{"compound": "tetragonal LaCuOSe", "space_group": "P4/nmm", "method": "vdW-DF-C09", "enthalpy of formation [eV per atom]": -2.12}
{"compound": "trigonal ordered In0.75Al0.25N", "space_group": "P3m1", "system": "Zn incorporated on the Al sublattice, 1 out of 4", "method": "DFT (PBE)", "remark": "doubtful", "total magnetic moment per cell [μB]": 0.132, "max. atomic spin moment ms [μB]": 0.019}
{"compound": "trigonal ordered CdS0.5Se0.5", "space_group": "P3m1", "system": "neutral Se-site vacancy, 36 atoms per supercell, pure elements as reference", "method": "DFT (PBE)", "remark": "doubtful: it includes the strain energy of another functional's geometry", "ΔEf [eV]": 1.88}
{"compound": "orthorhombic SrPb", "space_group": "Cmcm", "method": "DFT (PBEsol)", "unit-cell parameter a [Å]": 5.038, "b [Å]": 12.19, "c lattice constant [Å]": 4.612, "D_calc [g/cm^3]": 6.913, "average nearest-neighbor distance [Å]": 3.262, "shortest interatomic distance [Å]": 3.092, "experiment": "a = 5.018, b = 12.23, c = 4.648 Å (diffraction, on the paper's own axes)"}
{"compound": "geversite (PtSb2)", "system": "(0 0 1) facet, d_slab = 9.8 Å", "method": "DFT (PBE)", "WF [eV]": 4.63}
{"compound": "ordered InTe0.5Se0.25S0.25", "system": "freestanding sheet", "method": "HSE06 hybrid DFT", "ionisation energy [eV]": 6.11}
{"compound": "(1 0 0) tetragonal GaPO4 surface", "space_group": "I-4", "system": "d_slab = 10.0 Å", "method": "MS2", "remark": "doubtful: it includes the strain energy of another functional's geometry", "surface energy per unit area [J m-2]": 0.91}
{"compound": "cubic ordered K0.25Li0.75", "space_group": "Fm-3m", "method": "r2SCAN meta-GGA", "density of states within about 0.4 eV of the Fermi energy [states/eV per atom]": 0.580}
{"compound": "monoclinic ordered Sb2S0.5Se1.5Te", "space_group": "Cm", "method": "rev-vdW-DF2", "direction-averaged hole mass mh (harmonic mean) [m_e]": 0.205}
{"compound": "(0 0 1) rock salt InN surface", "space_group": "Fm-3m", "system": "d_slab = 7.1 Å", "method": "RPBE", "surface energy per unit area [J m-2]": 0.69}
{"compound": "trigonal HfWN", "space_group": "P31m", "method": "r2SCAN meta-GGA", "density of states within about 0.4 eV of the Fermi energy [states/eV per atom]": 0.297}
{"compound": "cubic AgAu7", "space_group": "Fm-3m", "system": "neutral Au-site vacancy (next to 2 Ag and 10 Au), silver-rich, 32 atoms/cell", "method": "r²SCAN+D3(BJ)", "remark": "doubtful: it includes the strain energy of another functional's geometry", "ΔEf [eV]": 0.82}